Calculated properties

Formula; Space group; System; Theory; Remark; Result; measured
Li₄Bi₃; P4/mmm; -; DFT-r2SCAN; -; "ratio of the two largest principal plasma energies (smaller/larger) 1; solar absorptance of a flat surface 28 %; T_vis (daylight, 10 nm thick film) 64 %; negative of the ratio of the real to the imaginary part of the permittivity at 633 nm 2.68; reflectivity at 633 nm 83 %; reflectivity difference ΔR between polarisations at λ = 633 nm 4 points"; -
Ti5C4H; I4/m; spin-orbit: if heavy; linear response in r2SCAN; -; electron-phonon coupling constant 0.42; -
Cu₂HgSiTe₄; Pmn2₁; -; r2SCAN's bands fitted to HSE06's (with spin-orbit coupling); -; E_CBM − E_VBM of the bands used (HSE06+SOC) 0.73 eV; -
LiLaMg₂ (113); P4₂/mmc; -; DFT-r2SCAN; perhaps lowered by a distortion; surface energy σ 0.86 J/m²; -
MgP₂; Pna2₁; -; DFT-r2SCAN; -; "G 25 GPa; modulus of elasticity in tension 65 GPa"; -
fergusonite LaNbO₄; -; -; an independent-particle absorption spectrum (r2SCAN, shifted to HSE06's gap); -; "theoretical offset of the absorption edge above E_g 0.09 eV; Δn at 589 nm 0.089; real part of the complex refractive index at 589 nm 2.12"; refractive index = 2.077 (fergusonite, single crystal, least principal value)
Ba₄Bi₃SnO₁₂; Im3̄m; -; DFT-r2SCAN; -; heat of formation -2.08 eV/atom; -
ZnGe₈S; Imm2; temperature: 300; Boltzmann equation in the hybrid HSE06; -; "average lattice thermal conductivity at room temperature (HSE06) 17.2 W/(m·K); avg. phonon linewidth/frequency (300 K, BTE, HSE06) 0.89 %; off-diagonal share of the lattice thermal conductivity at room temperature in an HSE06 BTE calculation 2.94 %"; -
Fe₅Ti₂WO₁₂; P1; -; r2SCAN+U; -; density ρ 5.76 g/cm^3; -
NiGaAlO₄; Imma; -; r2SCAN+U+rVV10; -; heat of formation -2.38 eV/atom; -
Na2MgMnF6; P21/c; (010) surface; r2SCAN+U; -; surface energy σ 0.70 J/m²; -
CsAu₂Zn; R3̄m; spin-orbit: if heavy; the Boltzmann equation for a metal (on r2SCAN's electron-phonon coupling, with PBEsol's spin-orbit correction); -; "phonon contribution to the electrical resistivity at room temperature at the r2SCAN level, with any spin-orbit coupling (SOC) correction included 25.92 uOhm cm; electrical resistivity due to phonon scattering at room temperature along the least resistive direction 17.88 uOhm cm; electrical resistivity anisotropy ratio (max/min) 14.44; r2SCAN electron mean free path at room temperature, including any spin-orbit correction 8.6 nm; electron transport relaxation time τ_tr at room temperature (Drude model, r2SCAN, incl. any SOC correction) 9.1 fs; electrical resistivity of a square nanowire 8 nm wide at room temperature (r2SCAN, with any SOC correction) 29.5 uOhm cm"; -
NbSe₂; P6₃/mmc; wavelength: 633, thickness: 10; DFT-PBEsol; -; "spectrally averaged (400–700 nm) volume-normalised absorption of a small nanosphere in water 7.1 μm² per μm³; spectrally averaged (700–1350 nm) volume-normalised absorption of a small nanosphere in water 5.0 μm² per μm³; imaginary part of the interband dielectric function averaged over 800–2500 nm 3.7"; -
In₅Ge₅Si₅AsP₄; Pmn2₁; -; r2SCAN+rVV10; -; low-frequency dielectric constant 13.7; -
MoO₃; Pmc2₁; -; r2SCAN+U; -; mean atomic volume 13.6 Å3/atom; MoO3 (Pnma): volume = 12.68 Å³/atom (diffraction)
Ni₃CuP₈; P2/m; no spin; DFT-r2SCAN; -; "density ρ 4.79 g/cm^3; E_coh per atom 4.04 eV/atom; total DOS at the Fermi energy 0.302 per eV per atom"; -
CdAlSbTe; R3m; -; r2SCAN's bands fitted to HSE06's (with spin-orbit coupling); -; E_CBM − E_VBM of the bands used (HSE06+SOC) 1.52 eV; -
NaCa₂Y₂AsS₄; C2/m; start: r²SCAN; GW (G₀W₀@r2SCAN); -; theoretical band gap 1.71 eV; -
Ni3MoO6; R3; transition: Néel; r2SCAN+U fit to orders, Monte Carlo; -; Néel point from a spin-model fit to magnetic orders 42 K; -
ZnAl₃ZrN₅; R3m; -; a fit to the RPA's screening (on r2SCAN's bands); -; inverse range of the dielectric screening 1.40 Å⁻¹; -
Zr₃TiNb₂N; Fd3̄m; -; DFT-r2SCAN; -; "site magnetic moment (max.) 0.78 Bohr magnetons; μ_0M_s 0.13 T; absolute value of the spin polarization at E_F 4 %; FM stabilisation energy against the most favourable competing order 13 meV per magnetic atom"; -
CaMgMn₂O₄; Pmn2₁; -; DFT-r2SCAN; -; compression modulus 110 GPa; -
Re₅NiOs₄; Pmma; -; r2SCAN, with independent particles; -; "imaginary part of the film's refractive index at 365 nm 3.99; n_film(365 nm) 4.06"; -
Mo₂B; Fddd; -; DFT-r2SCAN; -; "density ρ 9.23 g/cm^3; formation energy ΔE_cp relative to the most competing phases 31 meV atom⁻¹; E_coh per atom 6.12 eV/atom; total DOS at the Fermi energy 0.60 per eV per atom"; Mo2B (tetragonal, I4/mcm): density = 9.26 g/cm³